Computed values

Calculations on InBiO2 [P63/mmc] with DFT (PBEsol) (remark: without LO-TO splitting) yield a highest optical phonon frequency at Γ of 508 cm⁻¹.
Calculations on TlAlPAs [Cc, #9] with MACE-MPA-0 (machine-learned potential) (remark: without LO-TO splitting) yield a highest optical phonon frequency at Γ of 388 cm⁻¹.
With DFT (PBEsol), we obtain for WC-type zirconium monosulfide [P-6m2, #187] (remark: without LO-TO splitting) a highest optical phonon frequency at Γ of 330 cm⁻¹.
Calculations on KCuH2 [I-42d] with rev-vdW-DF2 (remark: without LO-TO splitting) yield a highest optical phonon frequency at Γ of 1690 cm⁻¹.
Calculations on Pb<sub>4</sub>CdS<sub>5</sub> [R-3m, #166] with DFT-LDA (remark: without LO-TO splitting) yield a highest optical phonon frequency at Γ of 244 cm⁻¹.
With MACE-MPA-0+D3(BJ) (machine-learned potential), we obtain for ordered Sn<sub>0.5</sub>Ge<sub>0.5</sub> [P3m1, #156] (ε<sub>biax</sub> = +0.75% in the (11-20) plane) (remark: without LO-TO splitting) a highest optical phonon frequency at Γ of 218 cm⁻¹.
Calculations on VPd<sub>3</sub>Au<sub>2</sub> [Cmmm, #65] (cell parameters taken from TiPd<sub>3</sub>Au<sub>2</sub>) with DFT (PBEsol) (remark: without LO-TO splitting) yield a highest optical phonon frequency at Γ of 213 cm⁻¹.
Calculations on Ca<sub>3</sub>NbN<sub>3</sub> [Cmcm, #63] with r2SCAN meta-GGA (remark: without LO-TO splitting) yield a highest optical phonon frequency at Γ of 772 cm⁻¹.
Calculations on B19 MoRh [Pmma, #51] (+3% shear deformation between [100] and [001]) with r2SCAN meta-GGA (remark: without LO-TO splitting) yield a highest optical phonon frequency at Γ of 229 cm⁻¹.
With r2SCAN meta-GGA, we obtain for ScAl<sub>2</sub>CNO [R-3m, #166] (under uniaxial strain of +3% in the [11-20] direction) (remark: without LO-TO splitting) a highest optical phonon frequency at Γ of 776 cm⁻¹.
With PET-OMAD-S (machine-learned potential), we obtain for Ca4PSbBr2 [P2/m] (remark: without LO-TO splitting) a highest optical phonon frequency at Γ of 254 cm⁻¹.
With DFT-LDA, we obtain for Co<sub>2</sub>ZrGe<sub>2</sub> [I4/mmm, #139] (remark: without LO-TO splitting) a highest optical phonon frequency at Γ of 345 cm⁻¹.
With DFT (PBEsol), we obtain for foordite tin niobate (remark: without LO-TO splitting) a highest optical phonon frequency at Γ of 879 cm⁻¹.
With PET-MAD-S 1.6 (machine-learned potential), we obtain for TiZn<sub>5</sub> [Cmmm, #65] (cell parameters taken from HfZn<sub>5</sub>) (remark: without LO-TO splitting) a highest optical phonon frequency at Γ of 245 cm⁻¹.
With DFT (PBEsol), we obtain for ordered Cs<sub>0.6</sub>Li<sub>0.4</sub>Br [Imm2, #44] (remark: without LO-TO splitting) a highest optical phonon frequency at Γ of 357 cm⁻¹.
With r2SCAN meta-GGA, we obtain for ordered Sc<sub>0.6</sub>In<sub>0.4</sub>N [I4/mmm, #139] (remark: without LO-TO splitting) a highest optical phonon frequency at Γ of 629 cm⁻¹.
With r2SCAN+D3(BJ)-ATM, we obtain for alpha-PbO2-type germanium oxide (+3% shear deformation between [010] and [100]) (remark: without LO-TO splitting) a highest optical phonon frequency at Γ of 831 cm⁻¹. Experiment gives unstrained GeO2 (rutile-type, P42/mnm) a highest zone-centre phonon of 873 cm⁻¹ (300 K, micro-Raman spectroscopy).
Calculations on La2S3 [R-3] (on the lattice of Lu2S3) with r2SCAN meta-GGA (remark: without LO-TO splitting) yield a highest optical phonon frequency at Γ of 413 cm⁻¹.
With rev-vdW-DF2, we obtain for skippenite (Bi<sub>2</sub>Se<sub>2</sub>Te) [R-3m, #166] (remark: without LO-TO splitting) a highest optical phonon frequency at Γ of 163 cm⁻¹. In experiments on Bi2Se2Te (R-3m), the highest zone-centre phonon is 159 cm⁻¹ (rhombohedral tetradymite-type, 300 K, polarised micro-Raman).
Calculations on SnGe<sub>4</sub>Si [Imm2, #44] with HSE06 hybrid DFT (remark: without LO-TO splitting) yield a highest optical phonon frequency at Γ of 382 cm⁻¹.
Calculations on ZrRhCuSn [F-43m, #216] with DFT (PBEsol) (remark: without LO-TO splitting) yield a highest optical phonon frequency at Γ of 186 cm⁻¹.
With HSE06 hybrid DFT, we obtain for LiRh<sub>2</sub>In [Fm-3m, #225] (remark: without LO-TO splitting) a highest optical phonon frequency at Γ of 383 cm⁻¹.
With r2SCAN+D3(BJ), we obtain for TiSnPtSe6 [Cm] (remark: without LO-TO splitting) a highest optical phonon frequency at Γ of 308 cm⁻¹.
With SevenNet-l3i5 (machine-learned potential), we obtain for ordered W<sub>0.5</sub>Mo<sub>0.5</sub>Pt<sub>2</sub> [P4/mmm, #123] (+2.4% strain along [001], no Poisson relaxation) (remark: without LO-TO splitting) a highest optical phonon frequency at Γ of 193 cm⁻¹.